{"formula": "Cd2MnO4", "sg": "Fmmm", "case": "at 2.5 GPa", "xc": "PBEsol", "calculated VBM–CBM gap [eV]": 0.00}
{"formula": "lonsdaleite silicon", "case": "uniaxially strained by +0.8% along [0001]", "lab value": "unstrained Si (4-layer polytype, P63/mmc): band gap 1.2 eV (optical transmission)", "xc": "GW (G0W0@LDA)", "calculated VBM–CBM gap [eV]": 1.06}
{"formula": "LiHNb₂O₆", "sg": "R3", "case": "1.5 GPa", "xc": "PBEsol", "calculated VBM–CBM gap [eV]": 2.97}
{"formula": "LuYAl₂O₆", "sg": "P4/mmm", "case": "20 GPa", "xc": "PBEsol", "calculated VBM–CBM gap [eV]": 2.90}
{"formula": "Ag₅Cl₃I₂", "sg": "Immm", "case": "(001) in-plane biaxial strain of +2%", "xc": "PBE", "calculated VBM–CBM gap [eV]": 0.97}
{"formula": "Ge2BiSb3S8", "sg": "R3m", "xc": "TPSS", "calculated VBM–CBM gap [eV]": 0.20}
{"formula": "In₄Ga₂P₅As", "sg": "Pm", "case": "(100) in-plane biaxial strain of +1%", "xc": "PBE", "calculated VBM–CBM gap [eV]": 0.30}
{"formula": "Al₂PSb", "sg": "P-4m2", "xc": "rSCAN", "calculated VBM–CBM gap [eV]": 0.93}
{"formula": "LaYGa₂O₆", "sg": "P4/mmm", "xc": "PW91", "remark": "doubtful: the pseudopotential, basis or grid may have caused an error", "calculated VBM–CBM gap [eV]": 3.10}
{"formula": "NaMo₂O₄", "sg": "Fd-3m", "xc": "PBE", "remark": "not the ground state", "calculated VBM–CBM gap [eV]": 0.00}
{"formula": "InSe", "case": "sheet, +0.5% biaxial strain in its plane", "xc": "HSE06", "calculated VBM–CBM gap [eV]": 2.14}
{"formula": "Co₃Ni₂Si₁₀", "sg": "Immm", "case": "(001) in-plane biaxial strain of +3%", "xc": "LAK", "calculated VBM–CBM gap [eV]": 0.00}
{"formula": "Hf₃ZrO₈", "sg": "P-42m", "xc": "HSE06@PBE", "calculated VBM–CBM gap [eV]": 6.39}
{"formula": "AgMn₄O₈", "sg": "R-3m", "case": "uniaxially strained by +0.8% along [11-20]", "xc": "PBEsol", "calculated VBM–CBM gap [eV]": 0.00}
{"formula": "BaAl₂ZrO₆", "sg": "R32", "case": "1.5 GPa", "xc": "HSE06@PBE", "calculated VBM–CBM gap [eV]": 5.04}
{"formula": "lead-tin yellow type I (Pb₂SnO₄)", "sg": "P4₂/mbc", "case": "(100) in-plane biaxial strain of +2.4%", "xc": "PBEsol0", "calculated VBM–CBM gap [eV]": 3.74}
{"formula": "CdGa2As2", "sg": "Cmmm", "case": "at 6 GPa", "xc": "r2SCAN", "calculated VBM–CBM gap [eV]": 0.00}
{"formula": "Cu4In3GaO8", "sg": "P2/m", "case": "at 12 GPa", "xc": "r2SCAN+D3(BJ)", "calculated VBM–CBM gap [eV]": 0.98}
{"formula": "GaBP₂", "sg": "R3m", "xc": "HSE06@PBE", "calculated VBM–CBM gap [eV]": 1.18}
{"formula": "ZnSnO₂", "sg": "P4/nmm", "case": "4 GPa", "xc": "rev-vdW-DF2", "remark": "doubtful: the gap is so narrow that the bands may be crossed or inverted", "calculated VBM–CBM gap [eV]": 0.04}
{"formula": "GeSi₇", "sg": "R3m", "xc": "LDA", "calculated VBM–CBM gap [eV]": 0.48}
{"formula": "BiMnO3", "sg": "Pm-3m", "lab value": "BiMnO3 (monoclinic distorted perovskite, C2/c): band gap 0.9 eV (powder, soft X-ray emission and absorption)", "xc": "r2SCAN+rVV10", "calculated VBM–CBM gap [eV]": 0.00}
{"formula": "PbSiC₂", "sg": "P6₃mc", "xc": "GW (G0W0@PBE)", "calculated VBM–CBM gap [eV]": 1.13}
{"formula": "Ga₂AlSb₃", "sg": "Cm", "xc": "PBEsol", "calculated VBM–CBM gap [eV]": 0.22}